{"formula": "AuGa3", "sg": "Pm-3n", "case": "at 5 GPa", "xc": "r²SCAN", "lattice constant a [Å]": 5.106, "density [g/cm³]": 10.13, "mean distance to the nearest neighbour [Å]": 2.629, "shortest distance from Au to its first shell of neighbours [Å]": 2.855, "longest distance from Au to its first shell of neighbours [Å]": 2.855, "change in volume [%]": -5.703}
{"formula": "W2MoO9", "sg": "No. 164", "case": "-0.75% biaxial strain in the (0001) plane", "xc": "GGA-PBEsol", "calculated band gap [eV]": 0.3}
{"formula": "ScNbO4", "sg": "No. 119", "xc": "SevenNet-l3i5 (machine-learned potential)", "lowest optical phonon at the zone centre (negative if imaginary) [cm⁻¹]": -45.62}
{"formula": "Ga2Al2SbAs3", "sg": "Cm", "xc": "PET-OMat-S (machine-learned potential)", "elastic Debye temperature [K]": 321.2}
{"formula": "GaIn3O6", "sg": "No. 146", "xc": "GGA-PBEsol", "static permittivity": 14}
{"formula": "cubic perovskite AgNbO3", "xc": "r²SCAN", "hole mass (harmonic mean over directions) [m_e]": 1.581}
{"formula": "CaCu5-type LaCu5", "xc": "LAK", "density of states within about 0.2 eV of the Fermi level [states/eV per atom]": 0.625}
{"formula": "GeSi3", "sg": "No. 187", "case": "+1.5% biaxial strain in the (11-20) plane, other dimensions held", "xc": "Tersoff (force field)", "remark": "without LO-TO splitting", "top optical phonon [cm-1]": 504, "measured": "Si0.75Ge0.25 (diamond-type random alloy, Fd-3m): highest zone-centre phonon 502 cm⁻¹ (film, 300 K, Raman scattering)"}
{"formula": "Fe2CoNi5", "sg": "No. 47", "case": "-2.4% biaxial strain in the (100) plane", "xc": "GGA-PBEsol", "density of states within about 0.2 eV of the Fermi level [states/eV per atom]": 0.669, "spin polarisation near the Fermi level [%]": -55.25, "largest spin moment on one atom [μB]": 2.728, "energy relative to the unstrained cell [meV/atom]": 12.48, "mean in-plane stress, positive in tension [GPa]": -8.279}
{"formula": "BaLu2Hf", "sg": "No. 187", "xc": "PET-MAD-S 1.6 (machine-learned potential)", "remark": "without LO-TO splitting", "top optical phonon [cm-1]": 124}
{"formula": "K3NbO8", "sg": "I-42m", "xc": "GGA-PBEsol", "volume [Å³/atom]": 15}
{"formula": "TiRuO4", "sg": "No. 65", "case": "+3% biaxial strain in the (100) plane, other dimensions held", "xc": "GGA-PBE", "density of states within about 0.2 eV of the Fermi level [states/eV per atom]": 0.629, "spin polarisation near the Fermi level [%]": -48.28, "largest spin moment on one atom [μB]": 0.889, "mean in-plane stress, positive in tension [GPa]": 14.72}
{"formula": "NiAs-type MgTe", "xc": "GW (G0W0@PBEsol)", "calculated smallest direct gap [eV]": 2.911, "measured": "MgTe (F-43m): band gap 3.5 eV (quoted in the Experimental column of Table 1)"}
{"formula": "Cu2Cd5", "sg": "No. 194", "case": "+1.5% uniaxial strain along [0001]", "xc": "GGA-PBE", "lattice constant a [Å]": 8.326, "lattice constant c [Å]": 8.954, "density [g/cm³]": 8.515, "mean distance to the nearest neighbour [Å]": 2.705, "shortest distance from Cu to its first shell of neighbours [Å]": 2.642, "longest distance from Cu to its first shell of neighbours [Å]": 3.166}
{"formula": "MoTe2", "case": "sheet", "xc": "WC", "energy of formation [eV/atom]": -0.2}
{"formula": "B2 CuZr", "case": "-1% biaxial strain in the (111) plane", "xc": "PET-MAD-S 1.6 (machine-learned potential)", "volume [Å³/atom]": 17}